Calculated properties

monoclinic Ga1 Sc3 Se4 Te2 (C2, #5) by r²SCAN -> V/N 26.8 Å³ per atom
rhombohedral C1 In2 O1 (R-3m, #166) by MACE-MPA-0 (machine-learned potential) -> V/N 15.4 Å³ per atom
tetragonal Cu1 Li1 Pd6 Pt4 (I4/mmm, #139) by PBEsol -> V/N 14.1 Å³ per atom
monoclinic Ge1 Li2 S2 Se2 Sn1 (Cm, #8) by BEEF-vdW -> V/N 23.9 Å³ per atom
stannite CCdTS (I-42m, #121) by r²SCAN -> V/N 21.2 Å³ per atom
Mg2AlGa3O8 (Cm) by MACE-MPA-0+D3(BJ) (machine-learned potential) -> V/N 9.3 Å³ per atom
monoclinic F2 Lu1 O6 Sc1 Se2 (Pm, #6) by HSE06 -> V/N 15.3 Å³ per atom
tetragonal Al1 O2 S1 Sb1 (P4mm, #99) by LAK -> V/N 15.1 Å³ per atom
orthorhombic Al3 Mn1 Os2 (Cmmm, #65) by HSE06 -> V/N 13.7 Å³ per atom
rhombohedral B1 Br1 Cd2 Cl1 Cs1 O3 (R3, #146) by r²SCAN -> V/N 28.0 Å³ per atom
cubic trihafnium tetranitride (I-43d, #220) by r²SCAN -> V/N 10.8 Å³ per atom [observed: volume = 10.75 Å³/atom (diffraction)]
cubic In1 Ni2 (Fd-3m, #227) by PBEsol -> V/N 13.4 Å³ per atom [observed: In1 Ni2 (P63/mmc): volume = 13.56 Å³/atom (diffraction)]
orthorhombic Ni1 P3 Si2 (Imm2, #44), [100] axis strained uniaxially by +2% by MACE-MPA-0 (machine-learned potential) -> V/N 17.3 Å³ per atom
orthorhombic tridymite (silicon dioxide) (C222_1, #20), [100] axis strained uniaxially by +0.8% by Tersoff (force field) -> V/N 15.8 Å³ per atom [observed: unstrained SiO2 (C2221): volume = 15.08 Å³/atom (diffraction)]
orthorhombic C1 N1 Ti2 Zr2 (Cmmm, #65) by r²SCAN -> V/N 14.6 Å³ per atom
orthorhombic lead monoxide by LDA -> V/N 18.2 Å³ per atom [observed: volume = 19.30 Å³/atom (diffraction)]
tetragonal B1 C1 La4 Pd2 Zn2 (I4/mmm, #139), [100] axis strained uniaxially by -1.2% by PET-MAD-S 1.6 (machine-learned potential) -> V/N 23.1 Å³ per atom
tetragonal Ge1 Mo1 Y1 (P4/nmm, #129) by HISS (remark: doubtful) -> V/N 19.6 Å³ per atom
monoclinic Pb2 S1 Se2 Sn2 Te1 (Cm, #8) by PET-OMat-S (machine-learned potential) -> V/N 29.6 Å³ per atom
trigonal Al2 La1 Si2 (P-3m1, #164), +2% (0001) biaxial strain by HSE06 -> V/N 22.2 Å³ per atom
monoclinic Ag1 In1 S3 Zn1 (Cm, #8) by PBEsol -> V/N 22.2 Å³ per atom
tetragonal Nb1 O4 Ti1 (I-4m2, #119), [001] axis strained uniaxially by +2% by HSE06 -> V/N 12.6 Å³ per atom
trigonal As1 Ga3 N2 (P3m1, #156), -2% (10-10) biaxial strain by PET-MAD-S 1.6 (machine-learned potential) -> V/N 14.3 Å³ per atom
RbNbS2 (P-6m2) by LDA -> V/N 19.8 Å³ per atom
orthorhombic lead(II) tungstate (Cmcm, #63) by PBEsol -> V/N 13.9 Å³ per atom [observed: PbWO4 (I41/a): volume = 14.91 Å³/atom (1 K, diffraction)]
monoclinic In3 S2 Se2 (C2/m, #12), -3% (001) biaxial strain by r²SCAN+D3(BJ) -> V/N 22.6 Å³ per atom
monoclinic Mg1 Pb1 Se6 Sn4 (P2/m, #10) by PBEsol -> V/N 25.9 Å³ per atom
tetragonal Mg1 Pb1 S1 Se1 (P-4m2, #115) by PBEsol -> V/N 30.0 Å³ per atom
KRuF6 (R-3) by HSE06 -> V/N 22.5 Å³ per atom
GaAl3N4 (R3m) by PET-MAD-S 1.6 (machine-learned potential) -> V/N 10.7 Å³ per atom
tetragonal Hg1 Mg1 Se4 Zn2 (P-4m2, #115), -4.5% (001) biaxial strain by r²SCAN -> V/N 24.3 Å³ per atom
monoclinic Cd2 Mg1 Se4 Zn1 (Cm, #8) by MACE-MPA-0 (machine-learned potential) -> V/N 27.7 Å³ per atom